DFT results

At the sX-LDA level, ordered GaTe0.5Se0.5 (space group P3m1, trigonal) shows a calculated band gap of 0.9 eV. Measurements on GaTe0.5Se0.5 (alloy, monoclinic, C2/m) find a band gap of 1.8 eV (nanostructure, photoluminescence).